cubic NiCo₃V₂Si₂ [No. 224] was studied in r²SCAN, where its calculated E_gap equals 0.0 eV.

hexagonal Ni₃Mn₂Ge [No. 194] was studied in r²SCAN+rVV10, where its calculated E_gap equals 0.0 eV.

Within HSE, VO2 [Pbca] is found to have a calculated E_gap of 1.9 eV. When VO2 (monoclinic) is measured, the band gap is 0.7 eV (semiconducting phase below 67 C).

CsCl-type thallium iodide was studied in an optimally tuned hybrid with spin-orbit coupling, where its calculated E_gap equals 1.7 eV. In experiments on TlI (Cmcm), the band gap is 2.79 eV.

tetragonal Al₂CuPN₄ [No. 111] was studied in HSEsol, where its calculated E_gap equals 3.1 eV.

Within r²SCAN+rVV10, hexagonal AgBa₂NaP₂ [No. 187] is found to have a calculated E_gap of 1.0 eV.

tetragonal TiNiN₂ [No. 141] was studied in r²SCAN, where its calculated E_gap equals 0.9 eV.

monoclinic Hg₄AsCl₄ [No. 12] was studied in r²SCAN+rVV10, where its calculated E_gap equals 0.6 eV.

rhombohedral zinc bromide [No. 166] was studied in r²SCAN+rVV10, where its calculated E_gap equals 3.6 eV.

Within r²SCAN, IO2 [P21/c] is found to have a calculated E_gap of 1.9 eV.

Within r²SCANh, Li3BN2 [C2/m] is found to have a calculated E_gap of 4.3 eV.

orthorhombic TcCo₂O₄ [No. 44] was studied in r²SCAN+U, where its calculated E_gap equals 1.5 eV.

trigonal AlZnKAs₂ [No. 156] was studied in HSE, where its calculated E_gap equals 1.3 eV.

Within HSE, orthorhombic Cu₂OCl₂ [No. 70] is found to have a calculated E_gap of 3.2 eV.

monoclinic Nb₂SiTe₄ [No. 14] was studied in HSE, where its calculated E_gap equals 0.3 eV. Experiment gives it a band gap of 0.3 eV (monoclinic layered, single crystal, 77 K, ARPES).

cubic Pt₄Zr₃Sb₄ [No. 215] was studied in HSE, where its calculated E_gap equals 1.6 eV.